DFT results

| crystal | symmetry | case | method | result | measured |
|---|---|---|---|---|---|
| RuO2 | P42/mnm | +3% biaxial strain in the (001) plane | GGA-PBEsol | mean density of states in a window of roughly ±0.2 eV centred on E_F 0.756 states/eV per atom; direction-averaged ω_p 3.621 eV; ab-plane unscreened plasma frequency 3.645 eV; ħω_p,c 3.572 eV; bulk resistivity × MFP, directional mean 10.71 10⁻¹⁶ Ω m²; basal-plane ρλ 10.98 10⁻¹⁶ Ω m² | unstrained RuO2 (P42/mnm): plasma energy = 5.22 eV (Drude term of Drude-Lorentz fit, bulk), plasma energy = 3.16 eV (in the basal plane, reflectivity) |
| B2 MgY | Pm-3m | - | AM05 | mean density of states in a window of roughly ±0.2 eV centred on E_F 1.241 states/eV per atom; mean Fermi velocity ⟨v_F⟩ 2.947 10⁵ m/s; direction-averaged ω_p 3.836 eV; bulk resistivity × MFP, directional mean 11.22 10⁻¹⁶ Ω m² | - |
| L1₁-ordered CuPt | - | uniaxially strained by +3% along [0001] | GGA-PBEsol | intrinsic resistivity at 300 K 3.4 micro-ohm cm | - |
| γ-SnCu3 | Fm-3m | - | GGA-PBE | V/N 14.7 Å^3/atom | SnCu3 (Cmcm): volume = 14.29 Å³/atom (293 K, diffraction) |
| AlInN2 | P3m1 | (10-10) biaxial strain, ε_∥ = -3.6%, ε_⊥ = 0 | HSE06@PBE | calculated minimum direct energy gap 2.318 eV | Al0.5In0.5N (alloy, wurtzite, P63mc): optical gap = 2.56 eV (film, sputtered on sapphire, degenerate n-type 10^20-10^21 cm-3, Burstein-Moss shifted) |
| body-centered cubic Nb | - | (001) biaxial strain, ε = +1.5% | GGA-PBEsol | crystal density 8.676 g/cm³; mean nearest-neighbor separation 2.849 Å; shortest center-to-vertex distance in the Nb coordination polyhedron 2.849 Å; longest Nb bond length in the first coordination shell 2.849 Å; out-of-plane strain normal to (001) -1.653 % | unstrained Nb (Im-3m): density = 8.57 g/cm³ (at STP) |
| InScYN3 | I4mm | - | PW91 | electron effective mass 0.29 m_0 | - |
| NaSbF6 | Fm-3m | uniaxially strained by +1.5% along [111] | GGA-PBEsol | calculated band-gap energy 5.24 eV | - |